crystal  symmetry  case  theory  result  experiment
LiBaP  P63/mmc  temperature: 300  Boltzmann equation in PET-MAD, on a structure that the potential relaxed and DFT didn't  share of the lattice thermal conductivity that is tunnelling between modes at 300 K by the Boltzmann equation in a learned potential 2 %; share of the heat-carrying phonons' scattering that is by four-phonon collisions at 300 K by the Boltzmann equation in a learned potential 8 %; free path beyond which half of the heat is carried at 300 K by the Boltzmann equation in a learned potential 49.9 nm  -
RbCa4P3  R-3m  -  r2SCAN+rVV10  energy of formation -1.08 eV/atom  -
CsAg2PS4  Ama2  -  r2SCAN+rVV10  density 4.30 g/cm³; energy above competing phases 10 meV/atom; cohesive energy 3.45 eV/atom  -
HfOS  P213  -  r2SCAN+rVV10  mean electron mass 1.23 m_e  -
NiAl2  Fm-3m  -  DFT (PBEsol)  net moment 0.00 μB/atom  -
KMgBr3  Cmcm  -  r2SCAN+rVV10  static permittivity 6.9  -
AlO(OH)  Pmn21  -  DFT (PBEsol)  calculated least direct gap 5.93 eV  -
Ba3P6O6N8  P-3  -  HSE06 hybrid DFT  calculated band gap 6.02 eV  -
KSnAs  P63mc  -  a fit to the RPA's screening (on r2SCAN's bands)  inverse range of the screening 1.11 Å⁻¹  -
CsNi3AuS2  R-3m  -  r2SCAN meta-GGA  volume 23.4 Å³/atom  -
NaPa3O8  I4/mmm  -  r2SCAN+rVV10  density 9.21 g/cm³; cohesive energy 7.46 eV/atom  -
orthorhombic NaClO4  Cmcm  -  r2SCAN meta-GGA  electronic permittivity 2.17; lowest optical vibration 35 cm⁻¹; highest vibration at Γ, with the longitudinal shift 1207 cm⁻¹; polar coupling factor 1/ε∞ − 1/ε0 0.255  -
K2RuONI5  Pnma  -  HSE06 hybrid DFT  calculated least direct gap 2.23 eV  -
Al2VO4(PO4)  C2  -  PBE0  calculated band gap 6.17 eV  -
LaIrAsO  P4/nmm  -  r2SCAN meta-GGA  net moment 0.00 μB/atom  -
K5CuSb2  P63/mmc  -  an independent-particle absorption spectrum (r2SCAN+rVV10, shifted to HSE06's gap)  limiting solar efficiency of a film 50 nm thick 10.7 %; birefringence at 589 nm 1.619; refractive index at 589 nm 3.36; calculated height of the onset of absorption above the band gap 0.64 eV  -
NaY(O2)2  Fddd  -  HSE06 hybrid DFT  electronic permittivity 2.88; lowest optical vibration at Γ -55 cm⁻¹; highest vibration at Γ, with the longitudinal shift 976 cm⁻¹  -
Rb5Na7Lu4F24  P2  -  r2SCAN, of the electrons alone, at long wavelengths  refractive index 1.423; birefringence 0.003  -
Al8C3N4  R-3m  -  r2SCAN meta-GGA  volume 11.0 Å³/atom  volume = 10.93 Å³/atom (diffraction)
LiB2N2I  Imm2  -  rev-vdW-DF2  net moment 0.00 μB/atom  -
NaLi4InO4  P2/c  -  HSE06 hybrid DFT  calculated least direct gap 4.72 eV  -
BaCd5  P6/mmm  -  DFT (PBEsol)  density 7.64 g/cm³; states at Fermi level 0.43 per eV per atom  -
Lu2YS4  Cmmm  -  DFT (PBEsol)  energy of formation -2.08 eV/atom  -
AgI-IV  -  -  r2SCAN+D4  distance from the holes' edge to the other spin's 0.00 eV  -